Simulation summary

1. In2Ga3As5 (indium gallium arsenide) (No. 160): DFT-PBE formation energy -0.3 eV per atom
2. ZrSSe (No. 156): rev-vdW-DF2 formation energy -1.5 eV per atom
3. Pt3Se2Te4 (No. 8): SevenNet-l3i5 (machine-learned potential) formation energy -0.4 eV per atom
4. MgScGaO4 (R3m): DFT-PBEsol formation energy -2.8 eV per atom
5. Y4NiPt3Sb4 (yttrium nickel platinum antimonide) (No. 215): DFT-PBE formation energy -1.1 eV per atom
6. ZrSc2Ru3P3 (zirconium scandium ruthenium phosphide) (No. 38): WC (remark: doubtful: it includes the strain energy of another functional's geometry) formation energy -1.2 eV per atom
7. Mg2Cd6Se4Te3S (Cm): DFT-PBEsol formation energy -0.6 eV per atom
8. Sc3Ga2Al3N8 (scandium gallium aluminum nitride) (No. 6): DFT (LDA) (remark: doubtful: it includes the strain energy of another functional's geometry) formation energy -1.6 eV per atom
9. NbMoAs2 (Imm2): PET-OMat-S (machine-learned potential) formation energy -0.4 eV per atom
10. Sb4Se3S3 (No. 10): PBE+D3(BJ) formation energy -0.3 eV per atom
11. α-SnO (P4/nmm), sheet, 1 layer: rev-vdW-DF2 (remark: doubtful: it includes the strain energy of another functional's geometry) formation energy -1.4 eV per atom
12. orthorhombic perovskite strontium hafnium oxide (No. 62): DFT-PBEsol formation energy -3.5 eV per atom [experimental value: formation enthalpy -426.26 kcal/mol (298 K)]
13. WIrO4 (tungsten iridium oxide) (No. 109): DFT-PBE formation energy -1.3 eV per atom
14. BN (F-43m): SevenNet-l3i5 (machine-learned potential) formation energy -1.2 eV per atom [experimental value: formation enthalpy -266.9 kJ/mol (powder, 298.15 K, fluorine bomb calorimetry)]
15. HfSn2Se6 (hafnium tin selenide) (No. 12), atomically thin sheet, layer count 1: PET-OMat-S+D3(BJ) (machine-learned potential) formation energy -0.6 eV per atom
16. Ba2Ca2Li3MgZn4 (No. 6): SevenNet-0 (machine-learned potential) formation energy -0.1 eV per atom
17. Ta2ReMoS8 (tantalum rhenium molybdenum sulfide) (No. 8): PET-OMat-S (machine-learned potential) (remark: doubtful: it includes the strain energy of another functional's geometry) formation energy -0.9 eV per atom
18. intermetallic LaNi4Pt (No. 65): SevenNet-l3i5 (machine-learned potential) formation energy -0.5 eV per atom
19. intermetallic CoNiPt2 (No. 139): DFT-PBE (remark: doubtful: it includes the strain energy of another functional's geometry) formation energy -0.1 eV per atom
20. Zr2Se3S (No. 8): PET-OMat-S+D3(BJ) (machine-learned potential) formation energy -1.4 eV per atom
21. TaNbMo2Se8, sheet: DFT-PBE formation energy -0.7 eV per atom
22. TiVW2N2 (Imm2): DFT-PBE formation energy -0.6 eV per atom
23. rutile-type palladium difluoride: DFT (LDA) (remark: doubtful: it includes the strain energy of another functional's geometry) formation energy -1.2 eV per atom [experimental value: formation enthalpy -495 kJ/mol, or -1.71 eV per atom (at 298 K, by solution calorimetry)]
24. GaAlPSb (No. 160): DFT (LDA) (remark: doubtful: it includes the strain energy of another functional's geometry) formation energy -0.3 eV per atom
25. PtS2 (P-3m1): MACE-MPA-0+D3(BJ) (machine-learned potential) (remark: doubtful: it relaxed to a cell whose proportions differ from the given one's by over 8%) formation energy -0.4 eV per atom [experimental value: formation enthalpy -108.8 kJ/mol]
26. 2H-niobium disulphide, atomically thin sheet, layer count 1: rVV10 formation energy -1.1 eV per atom
27. WMoN (Imma): MACE-MPA-0 (machine-learned potential) formation energy -0.2 eV per atom
28. Li4Cd2SiGeO8 (No. 5): MACE-MPA-0+D3(BJ) (machine-learned potential) formation energy -2.1 eV per atom
29. intermetallic Mo2Re (No. 69): PET-OMat-S (machine-learned potential) formation energy 0.1 eV per atom
30. intermetallic Pt3Cu (No. 47): MACE-MPA-0 (machine-learned potential) formation energy -0.1 eV per atom
31. HfSiO4 (hafnium orthosilicate) (No. 216): DFT-PBE formation energy -3.1 eV per atom [experimental value: HfSiO4 (I41/amd): formation enthalpy -2050 kJ/mol (powder, 298 K, drop solution calorimetry)]
32. LaIrSi3 (lanthanum iridium silicide) (No. 107): DFT-PBEsol (remark: doubtful: it includes the strain energy of another functional's geometry) formation energy -0.9 eV per atom